C7H5NO4 (P-1): calculated and measured properties

Volume: calculated: r²SCAN+rVV10 9.5 Å³/atom | measured: 9.92 Å³/atom (20 K, diffraction); 10.42 Å³/atom (298 K, diffraction)